Simulation summary

As measured, Ta2O5 (phase not stated) has a density of 8.2 g/cm³ (given as specific gravity) and a cohesive energy of 7.16 eV per atom (atomization enthalpy at 298 K, from measured heats, thermochemical cycle). Ta2O5 (Pmmn) was studied in r2SCAN, where its ρ_calc equals 7.59 g/cm³, its decomposition energy ΔE_d (compound minus competing phases) equals 14 meV atom⁻¹ and its atomisation energy per atom equals 7.38 eV per atom.

Within HSE06, LiCrTiO4 (P4322) is found to have a theoretical bandgap of 3.78 eV.

As measured, AgAsO3 (Pca21) has a volume of 13.57 Å³/atom (diffraction). AgAsO3 (R-3, no. 148) was studied in r2SCAN+rVV10, where its volume per atom equals 11.8 Å3/atom.

CaAlB3O7 (Cmme) was studied in r2SCANh, where its theoretical bandgap equals 6.89 eV.

Within r2SCAN, W24Mo7Si(1 1 0) (Fm-3m, no. 225) is found to have a surface formation energy of 3.32 J m⁻².

Pd2Au3In3 (P-62m) was studied in RPBE (remark: on (11−21)), where its double-layer capacitance (RPBE) equals 17.2 μF/cm² and its zero-charge potential calculated with the RPBE functional equals -0.38 V.

Within r2SCAN, Rh18Zn11B8 (P4/mbm) (remark: +2.08 eV on another face) is found to have a r2SCAN adsorption energy of H relative to that of S of 1.23 eV.

anti-rutile dititanium nitride(1 1 0) was studied in r2SCAN (remark: on (110), with the saddle 1.18 eV below the gas), where its E_a(H2O(g) dissociative adsorption, r2SCAN) equals 0.00 eV.

Within r2SCAN+rVV10, BaMg2O3 (Immm) is found to have a modulus of elasticity in shear of 70 GPa and a modulus of elasticity in tension of 175 GPa.

Sc2NpO6 (P321, no. 150) was studied in r2SCAN (remark: the magnetic order is undecided), where its magnetization M equals 0.11 Bohr magnetons per atom.

HoMgNi(11-21) (P-62m, no. 189) (no spin) was studied in PBEsol, where its surface formation energy equals 1.19 J m⁻².

pyrochlore neodymium iridate was studied in r2SCAN, where its formation energy equals -2.19 eV per atom.

Y6BiS3 (P21/m, no. 11) was studied in r2SCAN, where its formation energy equals -1.53 eV per atom.

Within r2SCAN+rVV10, the (11-1) surface of Sn5Te6 (C2/m) is found to have a surface formation energy of 0.35 J m⁻².

Within r2SCAN, CsNa3Li12Ge4O16 (I4/m, no. 87) is found to have a bulk modulus B of 72 GPa.

Sc4Mg3 (I4/mmm, no. 139) was studied in r2SCAN+rVV10, where its bulk modulus B equals 53 GPa.

Nd2MnN3(0 1 1) (Immm, no. 71) was studied in r2SCAN, where its surface formation energy equals 1.69 J m⁻².

Sr2Sb2O7 (Imma) was studied in a fit to the RPA's screening (on r2SCAN's bands), where its screening parameter μ equals 1.42 Å⁻¹.

TcFe5Ga4 (Pmmm, no. 47) was studied in r2SCAN, where its average energy of a set of vacancies equals 0.88 eV.

Interstitial Li in Mg3ZnTe4 (P-43m) was studied in r2SCAN+rVV10 (remark: with one Zn atom pushed out of its site), where its single-Li insertion potential equals -0.40 V and its volume change on inserting one Li atom equals 13.5 Å^3.

Experiment gives CaSe (Fm-3m) a smallest direct gap of 4.9 eV (NaCl type, single crystal, 2 K, direct gap at X point). Within HSE06, rock-salt CaSe (Fm-3m) is found to have a theoretical direct band gap of 4.03 eV.

Within r2SCAN, La4SiO2(0 0 1) (I4/mmm, no. 139) is found to have a surface formation energy of 0.79 J m⁻².

Interstitial S in wurtzite MgTe (P63mc) was studied in r2SCAN+rVV10, where its binding energy for single-S insertion equals -0.53 eV, its volume change on inserting one S atom equals 13.1 Å^3 and its S-induced change in net cell magnetic moment (one atom added) equals 0.00 μB.

LuPt(2 1 0) (Pnma, no. 62) was studied in r2SCAN, where its surface formation energy equals 1.23 J m⁻².